DFT results

Cd₈PdV₃ in P4/mmm, No. 123 was studied in DFT (r2SCAN) (remark: not the ground state), where its net magnetic moment μ equals 0.82 μB/atom.
Within DFT (r2SCAN), WCrAgS₄ in P2/m, No. 10 is found to have a net magnetic moment μ of 0.21 μB/atom.
ScCuRbN₂ in P4̄m2, No. 115 (+3% uniaxial strain along [100], other dimensions held) was studied in DFT-PBE, where its net magnetic moment μ equals 0.11 μB/atom.
Within DFT-PBE, ErNbO₄ (erbium niobate) in Cmmm, No. 65 is found to have a net magnetic moment μ of 0.50 μB/atom.
MoY₂N₂O₂ in P6̄m2, No. 187 was studied in SCAN, where its net magnetic moment μ equals 0.16 μB/atom.
Mn3InC in Pm-3m (spins alternating (111) planes) was studied in AM05, where its net magnetic moment μ equals 0.00 μB/atom.
Measurements on FeNi (alloy, Fm-3m) find a saturation moment per atom of 1.64 μB (magnetic induction). Within BLYP, L10 FeNi is found to have a net magnetic moment μ of 1.61 μB/atom.
Within DFT-PBEsol, Sn₄Ag₄LaGd in P4mm, No. 99 (+1% biaxial strain in the (110) plane) is found to have a net magnetic moment μ of 0.69 μB/atom.